Simulation summary

(11-20)-oriented MoSiC2 surface in R3m, No. 160, 9.3 Å film by PET-OMAD-S (machine-learned potential) → surface energy σ 2.11 J m⁻²
(010)-oriented chalcostibite copper antimony disulfide surface in Pnma, No. 62, 7.7 Å film by DFT-PBE → E_vac − E_VBM 5.07 eV [expt.: CuSbS2 (Pnma): ionisation energy = 4.98 eV (XPS)]
indium in R-3m, No. 166 by PET-MAD-S 1.6 (machine-learned potential) (remark: doubtful: it relaxed to a cell whose proportions differ from the given one's by over 8%) → mean atomic volume 26.0 Å³ per atom [expt.: In (I4/mmm): volume = 26.14 Å³/atom (diffraction)]
WMoSTe2Se in Pmn2_1, No. 31 by PET-OMAD-S+D3(BJ) (machine-learned potential) → bulk modulus B 72 GPa
zirconium monosilicide, (010)-oriented film, about 10 Å thick, with Pt for the outermost Zr by DFT-PBE → nearest-neighbor distance averaged over all atoms 2.529 Å, separation of the outermost nuclei along the surface normal 7.772 Å, nearest-neighbour distance from a substitution site to the rest of the slab 2.411 Å
Al3In in I4/mmm by DFT-r2SCAN → calculated band gap 0.00 eV
TaVC in P3m1, No. 156 by DFT-r2SCAN → N(E) within ~0.4 eV of EF 0.408 states/eV per atom
(10-10)-oriented AgLiCl2 surface in R-3m, No. 166, 6.4 Å film by PET-MAD-S 1.6 (machine-learned potential) → surface energy σ 0.36 J m⁻²
InGaMgO4 in R3m, No. 160, neutral In antisite on the Ga site, 28-atom cell, from the pure elements by MACE-MPA-0 (machine-learned potential) → formation enthalpy 1.34 eV
(111)-oriented face-centered cubic gold surface, 11.8 Å film by LDA (VWN) → N(E) within ~0.2 eV of EF 0.308 states/eV per atom
InGa5Al2P8 in I-4, No. 82 by GFN1-xTB (tight binding) → polycrystalline transverse sound velocity 3.203 km s⁻¹, Debye temperature ΘD from the average sound velocity 376.5 K
vanadium aluminum carbide MAX phase, substitutional Mo on the vanadium site, 1 in 16 by rSCAN (remark: doubtful: it includes the strain energy of another functional's geometry) → substitution energy E_sub 0.68 eV
ZrTiSi2, (100) film, about 10 Å thick (on the ordered crystal's own axes), with Nb for the outermost Zr by DFT-PBEsol → work function φ 4.06 eV
WMoS2Te2 in P-6m2, No. 187, neutral S vacancy defect, 24-atom cell, from the pure elements by DFT-PBE (remark: doubtful: it includes the strain energy of another functional's geometry) → formation enthalpy 3.07 eV
LuYIr6B2C2 in P-6m2, No. 187 by SCAN (remark: doubtful: it includes the strain energy of another functional's geometry) → ΔHf -0.34 eV per atom
AlF3 in Pm-3m, Ti substituting for Al, 1 in 8 by DFT-PBE (remark: doubtful) → per-atom volume change ΔV/V0 -0.026 %